{"compound": "fergusonite YNbO4", "system": "nitrogen on the oxygen site (4-fold site), 6.25% N doping", "method": "HSE06@PBE", "theoretical largest energy gap near the Fermi level [eV]": 2.775, "theoretical electronic gap between occupied and empty levels [eV]": 2.011, "net magnetic moment of the simulation cell (spin only) [μ_B]": 1, "maximum atom-resolved spin moment [μ_B]": 0.246, "observed": "undoped YNbO4 (C2/c): band gap 4.4 eV (transmittance)"}
{"compound": "(11-20) C2 Ta1 Ti1 surface", "space_group": "R-3m", "system": "film thickness 9.3 Å", "method": "DFT (PBEsol)", "⟨dNN⟩ [angstrom]": 2.125, "vertical distance between the film's topmost and bottommost nuclei [angstrom]": 7.741, "closest atom–atom distance [angstrom]": 2.049}
{"compound": "ZrWS2", "space_group": "Pmm2", "method": "DFT (PBEsol)", "remark": "doubtful: it includes the strain energy of another functional's geometry", "heat of formation [eV/atom]": -0.9}
{"compound": "Lu2Pd2Pb", "space_group": "P4/mbm", "method": "r2SCAN meta-GGA", "cell length a [angstrom]": 7.716, "c lattice constant [angstrom]": 3.595, "theoretical density [g/cc]": 11.95, "⟨dNN⟩ [angstrom]": 2.855, "closest atom–atom distance [angstrom]": 2.755, "observed": "a = 7.693, c = 3.56 Å (diffraction)"}
{"compound": "Cd1 Mn1 Te2", "space_group": "R3m", "method": "vdW-DF2", "remark": "not the ground state", "magnetization M [μB/atom]": 1.2}
{"compound": "Ga1 In1 S2", "space_group": "R3m", "system": "free-standing 2D crystal, 2L", "method": "DFT-LDA", "remark": "doubtful", "ionization energy [eV]": 6.4}
{"compound": "β-WP2", "method": "DFT (PBEsol)", "cell length a [angstrom]": 3.152, "unit-cell parameter b [angstrom]": 11.14, "c lattice constant [angstrom]": 4.960, "theoretical density [g/cc]": 9.372, "⟨dNN⟩ [angstrom]": 2.268, "closest atom–atom distance [angstrom]": 2.164, "observed": "a = 3.168, b = 11.165, c = 4.975 Å (295 K, X-ray diffraction, on the paper's own axes), density 9.17 g/cm³ (MoP2 type)"}
{"compound": "(111) Au1 Sn2 surface", "space_group": "Fm-3m", "system": "film thickness 15.3 Å", "method": "DFT-LDA", "γ_surf [J m-2]": 0.6}